{"compound": "ordered CoGe₀.₁₂₅Si₀.₈₇₅", "space_group": "Pm, No. 6", "method": "PET-OMat-S (machine-learned potential)", "lowest zone-center optical phonon frequency (negative if imaginary) [cm⁻¹]": 100.1}
{"compound": "ZnCs₃Br₅", "space_group": "I4/mcm, No. 140", "system": "-4.5% equibiaxial strain in (001), other strain components zero", "method": "LDA", "me* [m₀]": 0.35}
{"compound": "HgZnCl4", "system": "sheet, +0.75% uniaxial strain in its plane, at right angles to a shortest lattice vector", "method": "MACE-MPA-0+D3(BJ) (machine-learned potential)", "total energy per atom referenced to zero strain [meV per atom]": 0.117, "uniaxial stress (tension positive) [N/m]": 0.118}
{"compound": "SbScSe2Te", "space_group": "R3m", "method": "r2SCAN+D3(BJ)", "formation energy from the elements [eV atom⁻¹]": -0.9}
{"compound": "Co2Si", "space_group": "P63/mmc", "system": "at 3 GPa", "method": "PBE", "D(E) averaged from about 0.2 eV below to about 0.2 eV above EF [states/eV per atom]": 0.904}
{"compound": "caesium silver antimony iodide (Cs₂AgSbI₆)", "space_group": "Fm3̄m, No. 225", "method": "r2SCAN", "me* [m₀]": 0.20}
{"compound": "copper zinc tin selenide (Cu₂ZnSnSe₄)", "space_group": "I4̄2m, No. 121", "system": "ε_[001] = -3%, uniaxial", "method": "PBEsol", "lattice constant a [Å]": 5.734, "c-axis length [Å]": 10.99, "density ρ [g/cm3]": 5.764, "average nearest-neighbor distance [Å]": 2.417, "min. Se–1NN distance [Å]": 2.382, "d_max from Se to its first coordination shell [Å]": 2.588, "lab value": "unstrained Cu2ZnSnSe4 (stannite, I-42m): density = 5.67 g/cm³ (298 K); unstrained Cu2ZnSnSe4 (I-42m): a = 5.696, c = 11.385 Å"}
{"compound": "HgCu₂SiTe₄", "space_group": "Ama2, No. 40", "method": "r2SCAN+D3(BJ)", "remark": "doubtful: it includes the strain energy of another functional's geometry", "relative energy E_rel (reference: I4̄2m ordering) [meV per atom]": 30.80}
{"compound": "V2CoIrSi8", "space_group": "R3m", "method": "PET-OMat-S (machine-learned potential)", "lowest zone-center optical phonon frequency (negative if imaginary) [cm⁻¹]": 76.60}
{"compound": "AlGaInP₃", "space_group": "P3m1, No. 156", "method": "PBE", "formation energy from the elements [eV atom⁻¹]": -0.4}
{"compound": "TaTiHfN₃", "space_group": "P3̄m1, No. 164", "system": "biaxial ε∥ = +0.75%, (0001) plane", "method": "CHGNet 0.3.0 (machine-learned potential)", "V/N [Å³/atom]": 11}
{"compound": "B2 AlRu", "space_group": "Pm-3m", "system": "-3% uniaxial strain along [111]", "method": "SevenNet-l3i5 (machine-learned potential)", "lowest zone-center optical phonon frequency (negative if imaginary) [cm⁻¹]": 217.3}
{"compound": "TiPbLa₂O₆", "space_group": "P4/mmm, No. 123", "method": "MACE-MPA-0 (machine-learned potential)", "remark": "without LO-TO splitting", "maximum zone-center phonon frequency (no LO-TO splitting) [cm⁻¹]": 665}
{"compound": "ZrNbTa2Si4", "space_group": "Pmmm", "method": "PBEsol", "D(E) averaged from about 0.2 eV below to about 0.2 eV above EF [states/eV per atom]": 0.436}
{"compound": "stishovite (silicon(IV) oxide)", "space_group": "P4₂/mnm, No. 136", "method": "PBEsol", "total energy with respect to the P3221 structure [meV per atom]": 59.09}
{"compound": "wurtzite zinc monosulfide", "space_group": "P6₃mc, No. 186", "system": "biaxial ε∥ = +0.75%, (101̄0) plane", "method": "PBEsol", "lowest zone-center optical phonon frequency (negative if imaginary) [cm⁻¹]": 70.10, "average high-frequency dielectric constant": 5.998, "directionally averaged long-wavelength refractive index": 2.449, "lab value": "unstrained ZnS (ZnS type): electronic permittivity = 5.07; unstrained ZnS (sphalerite, F-43m): refractive index = 2.37 (at 589 nm, mineral)"}
{"compound": "B2 rhodium aluminide", "space_group": "Pm3̄m, No. 221", "system": "pressure: 15 GPa", "method": "r2SCAN", "V/N [Å³/atom]": 12}
{"compound": "Ga₂NP", "space_group": "P3m1, No. 156", "system": "at the lattice parameters of Al₂NP", "method": "PET-OMAD-S (machine-learned potential)", "lowest zone-center optical phonon frequency (negative if imaginary) [cm⁻¹]": 87.93}
{"compound": "B1 lanthanum monoantimonide", "system": "biaxial ε∥ = +1%, (001) plane", "method": "PBEsol", "calculated bandgap energy [eV]": 0.0, "lab value": "unstrained LaSb (NaCl type, Fm-3m): band gap = 0 eV (a metal, no gap)"}
{"compound": "Ni₃CoSi₈", "space_group": "Cmmm, No. 65", "system": "ε_[010] = -0.8%, uniaxial", "method": "PET-MAD-S 1.6 (machine-learned potential)", "V/N [Å³/atom]": 13}
{"compound": "Al₈P₅As₂Sb", "space_group": "R3m, No. 160", "method": "vdW-DF-C09", "V/N [Å³/atom]": 22}
{"compound": "Sr2ZrTiO6", "space_group": "Amm2", "system": "at 2 GPa", "method": "PBEsol", "lattice constant a [Å]": 7.916, "b-axis lattice constant [Å]": 5.704, "c-axis length [Å]": 5.756, "density ρ [g/cm3]": 5.243, "average nearest-neighbor distance [Å]": 2.060}
{"compound": "AlScY₆N₈", "space_group": "C2/m, No. 12", "method": "LDA", "⟨d⟩ from the Al site to its 6 NNs [Å]": 2.235}
{"compound": "dysprosium orthotantalate (DyTaO₄)", "space_group": "P2/c, No. 13", "system": "uniaxially strained by -3% along [010], zero transverse strain", "method": "r2SCANh", "remark": "not the ground state", "magnetic moment per atom [μB/atom]": 0.8}
{"compound": "Heusler Ru₂MnSi", "method": "PBE", "V/N [Å³/atom]": 13}
{"compound": "AlGa₃AsSb₃", "space_group": "R3m, No. 160", "method": "PET-MAD-S 1.6+D3(BJ) (machine-learned potential)", "bulk modulus K [GPa]": 57}
{"compound": "Al₅Y₂BN₈", "space_group": "P3m1, No. 156", "system": "pressure: 9 GPa", "method": "PBE", "relative volume change [%]": -5.025}
{"compound": "Sn3GeSi2N8", "space_group": "Imm2", "method": "mBJ", "hole conductivity effective mass (directional harmonic mean) [m₀]": 0.944}
{"compound": "hafnium(IV) oxide (HfO₂)", "space_group": "P4₂/nmc, No. 137", "method": "PBEsol", "V/N [Å³/atom]": 11, "lab value": "HfO2 (P21/c): volume = 11.53 Å³/atom (diffraction)"}
{"compound": "MoSb", "space_group": "P-6m2", "method": "r2SCAN", "D(E) averaged from about 0.2 eV below to about 0.2 eV above EF [states/eV per atom]": 0.430, "⟨vF⟩ [10⁵ m/s]": 5.616}
{"compound": "BaSr2Sn3O9", "space_group": "P4/mmm", "system": "-3% biaxial strain in the (001) plane", "method": "rigid-ion Morse (force field)", "V/N [Å³/atom]": 13}
{"compound": "WMoRu6", "space_group": "P-6m2", "method": "MACE-MPA-0 (machine-learned potential)", "C44 [GPa]": 138.4}